DFT results

Formula & Symmetry & Case & Method & Remark & Result & lab value \\
\hline
Al₂InP₃ & Imm2 & +2.4% equibiaxial strain in (001) & r²SCAN & - & energy relative to the unstrained cell 9.341 meV/atom; mean in-plane stress, positive in tension 2.774 GPa & - \\
SiC & Pnnm & - & GFN1-xTB (tight binding) & - & volume 11.6 Å³ per atom & SiC (R3m): volume = 10.33 Å³/atom (diffraction) \\
CGe₃Si₂ & Imm2 & at 20 GPa & r²SCAN & - & lowest optical phonon at the zone centre (negative if imaginary) 69.86 cm⁻¹ & - \\
BaHSbZn & P3m1 & - & GGA-PBEsol & doubtful & mean electronic relative permittivity 12.24; long-wavelength refractive index (mean over directions) 3.498 & - \\
ordered NaBeAs₀.₂₅P₀.₇₅ & I4mm & - & r2SCAN-L & - & mean electron mass 0.53 electron masses & - \\
ordered Ti₂Se₀.₅S₀.₅ & P-6m2 & - & GGA-PBEsol & - & energy of formation -0.92 eV per atom & - \\
CaWO₄ (calcium tungstate) & I4₁/a & +0.75% equibiaxial strain in (001) & r²SCAN & - & theoretical smallest direct gap 4.608 eV & - \\
Cu2CdPbS2Se2 & C2 & on the lattice of Cu2CdGeS2Se2 & PET-OMAD-S (machine-learned potential) & without LO-TO splitting & top optical phonon 347 cm⁻¹ & - \\
Al₂Ba₃MoO₉ & P-3m1 & - & GGA-PBEsol & - & lowest optical phonon at the zone centre (negative if imaginary) 109.3 cm⁻¹ & - \\
CoFeRhSi & F-43m & -2% axial strain in the [001] direction & MACE-MPA-0 (machine-learned potential) & without LO-TO splitting & top optical phonon 278 cm⁻¹ & - \\
ordered In₀.₆Al₀.₄P₀.₈Sb₀.₂ & Imm2 & +0.8% axial strain in the [100] direction & SevenNet-0 (machine-learned potential) & - & volume 25.9 Å³ per atom & - \\
HfSe₂Te₂V & P2/m & at the lattice parameters of HfZrSe₂Te₂ & rVV10 & - & net moment 0.21 μB per atom & - \\